* monoclinic C₂Cl₄S₂ (P2₁/c), at p = 3 GPa: DD-RSH-CAM theoretical band gap 5.26 eV
* Ga2Al3S8 (C2/m): r²SCAN theoretical band gap 0.00 eV
* Li2PdIn (F-43m): GGA-PBEsol bulk modulus B 68 GPa
* GaAlB2N4 (Pm), +3% biaxial strain in the (010) plane, other dimensions held: r²SCAN mean nearest-neighbour distance 1.697 Å, shortest N–X distance (X in the first shell) 1.579 Å, d_max from N to its first coordination shell 1.701 Å
* Cd2I3Cl3 (C2), +3% biaxial strain in the (001) plane: sX-LDA theoretical band gap 2.98 eV
* orthorhombic Y₂Se₂Te (Immm): PET-OMAD-S (machine-learned potential) bulk modulus B 41 GPa
* MgSc2HfO6 (R3): SevenNet-0 (machine-learned potential) volume 11.8 Å^3/atom
* HfNi2P2 (P-3m1): GGA-PBEsol formation energy -0.94 eV per atom
* monoclinic Ga₆P₃Sb₂As (Cm): GGA-PBEsol theoretical band gap 0.30 eV
* monoclinic Sr₃CaSe₈ (P2), +2.4% axial strain in the [001] direction: GGA-PBEsol volume 27.2 Å^3/atom
* Ti₂CGe MAX phase, ε_biax = +0.5% in the (10-10) plane: r²SCAN+D3(BJ)-ATM volume 13.2 Å^3/atom
* monoclinic Si₄GeC₃ (Cm): r²SCAN density of electronic states g(E) within roughly 0.4 eV on either side of the Fermi level 0.149 states/eV per atom, maximum zone-centre vibrational frequency of the computational cell 813.7 cm-1, ΔE_mix vs. C2/m SiGe and C2/m SiC 105.5 meV per atom
* Cd3GeI8 (R-3m), +1% biaxial strain in the (0001) plane, other dimensions held: r²SCAN+rVV10 E_strained − E_unstrained 1.287 meV per atom, average in-plane normal stress (+ tensile, − compressive) 0.561 GPa
* rhombohedral FrRuCl₆ (R-3): MS-PBEl (remark: not the ground state) formation energy -0.83 eV per atom
* LiNbO3-type ZnGeO3 (R3c): PET-OMAD-S (machine-learned potential) volume 9.5 Å^3/atom
* tetragonal VAu₄ (I4/mmm), ε_biax = +3% in the (001) plane: LDA volume 16.1 Å^3/atom
* ZrSi2 (Cmcm): PET-OMAD-S (machine-learned potential) volume 16.3 Å^3/atom [experimental value: volume 16.79 Å³/atom (diffraction)]
* SrSn2Se3 (P-3m1), on the lattice of CaSn2Se3: GGA-PBEsol mean nearest-neighbour distance 2.968 Å, avg. NN distance at the Sr site (6 neighbors) 3.021 Å
* monoclinic KAgZnS₂ (P2/c): GGA-PBEsol (remark: doubtful: it relaxed to a cell whose proportions differ from the given one's by over 8%) theoretical lowest direct bandgap 1.683 eV
* Cd2SiGeP4 (I-4): GGA-PBEsol directionally averaged hole effective mass (harmonic mean) 0.234 mₑ, modulus of rigidity (Hill average) 38.57 GPa, Hill Young's modulus EH 99.33 GPa, maximum zone-centre vibrational frequency of the computational cell 459.2 cm-1, ΔE_mix vs. I-42d CdGeP₂ and I-42d CdSiP₂ -0.036 meV per atom, VRH Poisson's ratio 0.288
* orthorhombic titanium trisulfide (TiS₃) (Cmcm): HSE06+D3(BJ) theoretical band gap 0.93 eV [experimental value: TiS3 (P21/m): band gap 1.0 eV]
* cubic VFeCoGa (F-43m), ε_biax = -1.6% in the (001) plane: SevenNet-0 (machine-learned potential) (remark: without LO-TO splitting) highest phonon wavenumber at q = 0 (without LO–TO splitting) 211 cm-1
* tetragonal SrClBr (P4/nmm): HSE theoretical band gap 5.40 eV
* hexagonal cesium arsenate (Cs₃AsO₄) (P6₃): GGA-PBEsol density 3.865 g/cm³, mean nearest-neighbour distance 2.122 Å, avg. NN distance at the Cs site (3 neighbors) 2.920 Å